We ran r²SCAN+U on BaGd2CoO5 in Immm and found that its mean Bader charge (Ba) is 1.55 e, its mean Bader charge (Gd) is 2.08 e, its mean Bader charge (Co) is 1.31 e and its mean Bader charge (O) is -1.41 e.

We ran HSE on NaYF₄ (sodium yttrium fluoride) in P4/mmm and found that its computed band gap is 9.21 eV.

When LaRhPtP₂ (lanthanum rhodium platinum phosphide) in P4/nmm is calculated with r²SCAN, the formation energy is -1.18 eV per atom.

When Cs3NaNp2S6 in C2/m is calculated with r²SCAN+rVV10, the electron density of states mass is 12 m_e, the effective density of conduction states at 300 K is 1e+21 per cm³, the distance to the next conduction band of its spin is 0.03 eV, the hole mass is 10 m_e, the hole density of states mass is 11 m_e and the effective density of valence states at 300 K is 9.2e+20 per cm³.

We ran r²SCAN+rVV10 shifted to the HSE06 gap on C₁₅H₁₁BrF₃NO₂S in P2₁ and found that its onset of direct absorption at 1 per μm is 4.68 eV, its computed onset above band gap is 0.02 eV, its onset of direct absorption at 10 per μm is 4.73 eV, its direct absorption at 589 nm is 0.00 per μm and its efficiency of an ideal solar cell 0.5 μm thick by direct absorption is 0.0 %.

When BaTm₂NiO₅ (barium thulium nickel oxide) in Pnma is calculated with r²SCAN+U, the volume is 13.1 Å³ per atom. When BaTm2NiO5 (Pnma) is measured, the volume is 13.37 Å³/atom (diffraction).

We ran r²SCAN+rVV10 shifted to the HSE06 gap on Ga2PoSe4 in I4/m and found that its refractive index at 589 nm (across c) is 3.52 and its refractive index at 589 nm (along c) is 2.82.

When BKO₄Si in P31c is calculated with r²SCAN, the electron mass (in the ab plane) is 0.53 m_e and the electron mass (along c) is 0.55 m_e.